Formula & Space group & System & Functional & Result & lab value \\
\hline
β-As2Te3 & R-3m & +2.4% uniaxial strain along [0001] & DFT (LDA) & atomic volume 26.7 A^3/atom & unstrained As2Te3 (C2/m): volume 28.25 Å³/atom (diffraction) \\
hexagonal NaSbSr & P6$_3$/mmc, no. 194 & - & TPSSh & atomic volume 32.1 A^3/atom & - \\
tetragonal Ga$_2$LaSb & P4/mmm, no. 123 & - & DFT-r2SCAN & E$_{form}$ -0.60 eV per atom & - \\
BaCrF6 & R-3m & spins alternating (0001) planes & DFT-PBEsol & maximum atom-resolved spin moment 1.882 Bohr magnetons; energy relative to the FM-initialized state 36.87 meV per Cr atom & - \\